DFT results

[PBEsol] In3 Ta1 (I4/mmm, tetragonal): B0 = 106 GPa
[r2SCAN] F6 Na2 Zr1 (P-62m, hexagonal) (remark: doubtful): harmonic mean of the directional hole effective masses = 5.108 m_0
[rVV10] CuAu-ordered CuGaS2 (P-4m2) (remark: without LO-TO splitting): maximum zone-center phonon frequency (no LO-TO splitting) = 319 cm⁻¹ [measured: CuGaS2 (chalcopyrite, I-42d): highest zone-centre phonon 372 cm⁻¹ (Raman spectroscopy)]
[r²SCAN+D3(BJ)] B1 F5 Li2 (I4_1/amd, tetragonal) (remark: doubtful: it includes the strain energy of another functional's geometry): formation enthalpy = -3.16 eV per atom
[LDA] NiAs-type AlAs (P6_3/mmc, hexagonal), ε_biax = -1.2% in the (0001) plane (remark: without LO-TO splitting): maximum zone-center phonon frequency (no LO-TO splitting) = 366 cm⁻¹ [measured: unstrained AlAs (zinc blende, F-43m): highest zone-centre phonon 363 cm⁻¹ (Raman)]
[HSE06] Ni1 Si2 Zr1 (P4/nmm, tetragonal): lowest ω_opt(Γ) (< 0 if imaginary) = 149.2 cm⁻¹
[vdW-DF-cx] In3 Mg1 (Pm-3m, cubic): density of states within about 0.2 eV of the Fermi energy = 0.394 states/eV per atom, average electron speed at the Fermi level = 12.61 10⁵ m/s
[PBEsol] As1 P1 S4 Y6 (C2/m, monoclinic): theoretical electronic band gap = 0.00 eV